{"formula": "monoclinic NbW2AgAl5", "sg": "C2", "xc": "MACE-MPA-0 (machine-learned potential)", "wavenumber of the lowest-lying optical phonon at the Brillouin zone centre (negative if imaginary) [cm^-1]": 42.55}
{"formula": "hexagonal ZnTe", "sg": "P6_422", "case": "at 8 GPa", "xc": "TASK", "calculated direct band gap [eV]": 2.218, "observed": "ZnTe (F-43m) at ambient pressure: band gap = 2.39 eV (2 K)"}
{"formula": "Ti2Cu3", "sg": "I4/mmm", "case": "+2.25% shear strain between [001] and [100]", "xc": "PBEsol", "mean nearest-neighbor separation [Å]": 2.556, "smallest first-neighbour distance of titanium [Å]": 2.585, "longest Ti–neighbour distance in the first coordination sphere [Å]": 3.090}
{"formula": "trigonal Ga2Al4AsP5", "sg": "P3m1", "xc": "M08-SO", "calculated direct band gap [eV]": 4.875}
{"formula": "BaPd3Ge", "sg": "Imma", "xc": "PBEsol", "Debye characteristic temperature from elastic data [K]": 227.1}
{"formula": "monoclinic CeIrCoSi2", "sg": "C2", "xc": "PBEsol", "formation energy per atom [eV/atom]": -0.93}
{"formula": "orthorhombic Ta5VCo10", "sg": "Immm", "case": "+3% biaxial strain in the (001) plane, other dimensions held", "xc": "PBEsol", "density of states within about 0.4 eV of the Fermi energy [states/eV per atom]": 0.996, "spin polarization around the Fermi energy [%]": 4.97, "largest on-site spin moment [Bohr magnetons]": 0.729, "mean biaxial stress (tension positive) [GPa]": 14.55}
{"formula": "tetragonal TiCoCu", "sg": "P4/nmm", "xc": "mBEEF", "magnetic moment per atom [μB per atom]": 0.30}
{"formula": "tetragonal Pb2AlTaO6", "sg": "P4/mmm", "case": "P4/mmm order with 67% unlike pairs", "xc": "LDA", "energy relative to the Fm-3m ordering [meV/atom]": 38.95}
{"formula": "orthorhombic TaW5Re", "sg": "Fmm2", "xc": "MACE-MPA-0 (machine-learned potential)", "incompressibility [GPa]": 346}
{"formula": "MnFeGe2", "sg": "P4/mmm", "xc": "N12", "magnetic moment per atom [μB per atom]": 0.14}
{"formula": "W3S2", "sg": "I4/mmm", "xc": "r2SCAN", "remark": "doubtful: it includes the strain energy of another functional's geometry", "formation energy per atom [eV/atom]": -0.02}
{"formula": "tetragonal UPdBi2", "sg": "P4/nmm", "xc": "HSE12s", "density of states within about 0.4 eV of the Fermi energy [states/eV per atom]": 0.436, "largest on-site spin moment [Bohr magnetons]": 2.616}
{"formula": "MgCd3SeTe3", "sg": "Amm2", "xc": "MACE-MPA-0 (machine-learned potential)", "remark": "without LO-TO splitting", "top zone-centre optical mode [cm^-1]": 237}
{"formula": "triclinic MnZnF4", "sg": "P-1", "xc": "r²SCAN50", "remark": "not the ground state", "calculated band-gap energy [eV]": 8.29}
{"formula": "La2Ni4Sb2CN", "sg": "C2/m", "xc": "PET-OMAD-S (machine-learned potential)", "average volume per atom [Å^3/atom]": 16.2}
{"formula": "tetragonal HfPdCu", "sg": "I4mm", "case": "-1% biaxial strain in the (110) plane", "xc": "PBEsol", "average volume per atom [Å^3/atom]": 15.4}
{"formula": "monoclinic TiNb4", "sg": "C2/m", "case": "-1.6% uniaxial strain along [100]", "xc": "PBEsol", "average volume per atom [Å^3/atom]": 17.2}
{"formula": "MnCo2Al3", "sg": "P4/mmm", "xc": "vdW-DF-cx", "magnetic moment per atom [μB per atom]": 0.30}
{"formula": "hcp Fe", "case": "+2% uniaxial strain along [1-100]", "xc": "r²SCAN+rVV10", "average volume per atom [Å^3/atom]": 9.9, "observed": "unstrained Fe (Im-3m): volume = 11.70 Å³/atom (8 K, diffraction)"}
{"formula": "trigonal Rh3NiGa2", "sg": "P-3m1", "case": "-3% uniaxial strain along [1-100]", "xc": "r2SCAN", "calculated band-gap energy [eV]": 0.00}
{"formula": "monoclinic Rb2Na2Li2SbP", "sg": "Pm", "xc": "HSE06", "calculated band-gap energy [eV]": 1.24}
{"formula": "tetragonal Sc5Ag4In", "sg": "P4/mmm", "case": "+1.5% biaxial strain in the (001) plane", "xc": "SevenNet-l3i5 (machine-learned potential)", "energy relative to the unstrained structure [meV/atom]": 1.176, "mean biaxial stress (tension positive) [GPa]": 0.639}
{"formula": "C2H2BClF3N", "sg": "P-1", "case": "at 1 GPa", "xc": "LDA", "remark": "doubtful", "direction-averaged hole mass m_h (harmonic mean) [mₑ]": 4.239}